Ba2ZrSnO6 [P4/mmm], ε_biax = -1.5% in the (100) plane by r2SCAN => calculated band gap 3.24 eV [lab value: unstrained BaZr0.5Sn0.5O3 (alloy, Pm-3m): band gap = 4.2 eV (UV-vis diffuse reflectance at room temperature)]
GdFe6Sn6 [P6/mmm] by PBE+U => a 5.434 Å, cell parameter along the c axis 8.985 Å